{"compound": "3C-aluminium nitride", "method": "GW (G0W0@PBE)", "computed band gap [eV]": 4.69, "observed": "band gap = 5.34 eV (zinc blende, indirect)"}
{"compound": "YVO4", "space_group": "I41/amd", "system": "+1.5% uniaxial strain along [110]", "method": "GGA-PBEsol", "energy relative to the unstrained cell [meV/atom]": 0.506, "uniaxial stress, positive in tension [GPa]": 0.911}
{"compound": "TiNbC2", "space_group": "P4/mmm", "system": "(001)-plane biaxial strain: +4.5%, cell clamped out of plane", "method": "GGA-PBEsol", "density of states within about 0.2 eV of the Fermi level [states/eV per atom]": 0.355, "mean Fermi velocity [10⁵ m/s]": 6.064, "energy relative to the unstrained cell [meV/atom]": 85.46, "mean in-plane stress, positive in tension [GPa]": 25.85}
{"compound": "magnesium monoxide", "system": "+1.6% biaxial strain parallel to (111)", "method": "rigid-ion Morse (force field)", "volume [Å³/atom]": 9.7, "observed": "unstrained MgO (Fm-3m): volume = 9.34 Å³/atom (diffraction)"}